DFT results

Within PBEsol, Sc6As2S (space group C2/m) is found to have an elastic Debye temperature of 430.2 K.

Within HSE06, SnGe2Se2Te(100) (space group Cmc21) (8.7-Å-thick slab) is found to have a surface energy of 0.07 J/m2.

Within r2SCAN, Cd substituting for Cu in MnCo2CuN (space group P2/m) (1 in 6) is found to have a substitution energy of 0.14 eV.

Within r2SCAN+rVV10, Mn3Cu4Ge2 (space group P-62m) is found to have a density of states within about 0.2 eV of the Fermi level of 0.270 states/eV per atom, a spin polarisation near the Fermi level of -8.15 % and a largest spin moment on one atom of 3.716 μB.

Substitutional P on the Se site (site 5 of 6) in ordered SnS0.5Se1.5 (space group P1) (1/12 substitution) was studied in HSE06+D3(BJ), where its calculated widest gap near the Fermi level equals 0.706 eV and its calculated gap between filled and empty levels equals 0.000 eV.

Within r2SCAN, the (010) surface of GaAl4PAs4 (space group Cm) (8.0 Å film) is found to have an electron affinity of 4.07 eV.

Within r2SCAN, a neutral missing O atom in Cs2TaOCl5 (space group I4mm) (36 atoms per supercell) (remark: doubtful: the moment doesn't fit the electron count, so bands are partly filled on this k-mesh) is found to have a net spin moment of the cell of 1.401 μB and a largest spin moment on one atom of 0.893 μB.

In3BNP3 (space group Cm) was studied in HSE06, where its calculated band gap equals 0.71 eV.

The (11-20) surface of InAlPSb (space group P3m1) (4.2 Å film) was studied in HSE06, where its ionization energy equals 5.78 eV.

Within r2SCAN, a neutral Ca interstitial in Ca4Sb2S (space group I-42d) (28-atom cell, from the pure elements) is found to have a formation energy of 3.27 eV.

Within r2SCAN, WRuB4(11-20) (space group P-6m2) (4.4-Å-thick slab) is found to have a surface energy of 3.28 J/m2.

The (11-20) surface plane of Mg3N2 (trimagnesium dinitride) (space group R-3c) (10.8-Å-thick slab) was studied in LDA, where its electron affinity equals 2.09 eV.

CuBiSF2(110) (space group Cmcm) (3.7-Å-thick slab) was studied in r2SCAN+SOC (remark: doubtful: it includes the strain energy of another functional's geometry), where its surface energy equals 0.19 J/m2.

Pt3AgCu4 (space group Pmm2) was studied in r2SCAN, where its formation energy equals -0.08 eV/atom.

Within r2SCAN+D3(BJ), alpha-uranyl oxide(10-10) (space group P-3m1) (19.5-Å-thick slab) is found to have a calculated smallest direct gap of 2.046 eV. In experiments on bulk UO3 (P21), the band gap is 2.17 eV (experimental value quoted from Idriss).

Within evGW0@r2SCAN, F at a substitutional site in diamond cubic elemental silicon (1/32 substitution) is found to have a calculated widest gap near the Fermi level of 0.387 eV and a calculated gap between filled and empty levels of 0.387 eV. In experiments on undoped Si (diamond structure, Fd-3m), the band gap is 1.12 eV.

Ti5Ni3(110) (space group P4/mmm) (10.5-Å-thick slab) was studied in PBEsol, where its density of states within about 0.2 eV of the Fermi level equals 1.233 states/eV per atom.

Within PBEsol, a neutral missing Sc atom (next to 6 Sc and 6 Y) in Y5Sc3 (space group P4mm) (32 atoms per supercell) is found to have a density of states within about 0.4 eV of the Fermi level of 1.691 states/eV per atom.

Substitutional In on the Au site in MgAu2Sn (space group P4/mmm) (1/16 substitution) was studied in HSE06, where its substitution energy equals 0.74 eV.

A neutral Ir-on-Bi antisite defect in IrBiO4 (space group P-1) (36-atom supercell, elemental reference states) was studied in r2SCAN, where its formation energy equals 3.03 eV.

Within vdW-DF3-opt2, substitutional Bi on the Zr site (13-fold site) in Zr6ZnN (space group P-1) (1/18 substitution) is found to have a density of states within about 0.4 eV of the Fermi level of 0.823 states/eV per atom.

Within r2SCAN+rVV10, TiNbMnRu (space group P4mm) is found to have a volume of 14.3 Å³/atom.

Substitutional Mg on the Ti site in TiCuAl6 (space group P4/mmm) (1/4 substitution) was studied in r2SCAN, where its density of states within about 0.4 eV of the Fermi level equals 0.431 states/eV per atom.

Within PBEsol, Ni2InTe (space group Pbcm) is found to have a volume of 17.0 Å³/atom.